At the EAM (force field) level, L10 PtFe (space group #123) shows an average volume per atom of 12.8 Å3/atom. Experiment gives it a volume of 13.80 Å³/atom (diffraction). According to DFT (PBE), ordered Mg₀.₂₅Hg₀.₇₅S₀.₇₅Se₀.₂₅ (space group #6) (biaxially strained by +1% in the (001) plane) has an average volume per atom of 27.1 Å3/atom.